Calculated properties

ScAl2N3 (Immm, #71) by DFT-PBEsol → lowest optical phonon at the zone centre (negative if imaginary) 237.2 cm⁻¹, mean lattice thermal conductivity at 300 K 16.61 W/(m K), mean lattice thermal conductivity at 300 K with a single isotope of each element 16.62 W/(m K)
Mg3ZnS4 (R-3m) by r²SCAN+D4 → volume 17.1 Å³/atom
Ti4IrPt3Ge4 (P-43m) by DFT-r2SCAN → longitudinal speed of sound in a polycrystal 4.929 km/s, transverse speed of sound in a polycrystal 2.333 km/s, elastic Debye temperature 300.9 K
NaAuBaSe2 (P2/c) by DFT-PBEsol → lowest optical phonon at the zone centre (negative if imaginary) 37.54 cm⁻¹, mean electronic relative permittivity 5.857, long-wavelength refractive index (mean over directions) 2.420
lead dioxide (Pnnm, #58), under an applied pressure of 3 GPa by MACE-MPA-0 (machine-learned potential) (remark: doubtful; without LO-TO splitting) → top optical phonon 615 cm-1; vs experimental value: PbO2 (P42/mnm) at ambient pressure: highest zone-centre phonon 653 cm⁻¹ (Raman)
In2BNAs2 (Cm, #8) by PET-OMat-S (machine-learned potential) (remark: without LO-TO splitting) → top optical phonon 939 cm-1
Pd3In (Pm-3m, #221) by DFT (LDA) → density of states within about 0.2 eV of the Fermi level 0.846 states/eV per atom, mean Fermi velocity 3.436 10⁵ m/s
TiCu2 (P6/mmm, #191) by SevenNet-l3i5 (machine-learned potential) (remark: without LO-TO splitting) → top optical phonon 248 cm-1
SrCdF4 (I4_1/a, #88) by PET-MAD-S 1.6+D3(BJ) (machine-learned potential) (remark: doubtful) → lowest optical phonon at the zone centre (negative if imaginary) 35.95 cm⁻¹
Sr4Sb2O (I4mm, #107) by TM (remark: doubtful) → hole mass (harmonic mean over directions) 0.298 m_e
TiSeTe (P6_3mc, #186), using the ZrSeTe cell parameters by PBEsol+DMFT → largest lasting moment of a d shell in the paramagnet 0.097 μB, largest instantaneous moment of a d shell 1.473 μB
CGe9Si2 (P3m1, #156) by DFT-PBEsol → lowest optical phonon at the zone centre (negative if imaginary) 43.29 cm⁻¹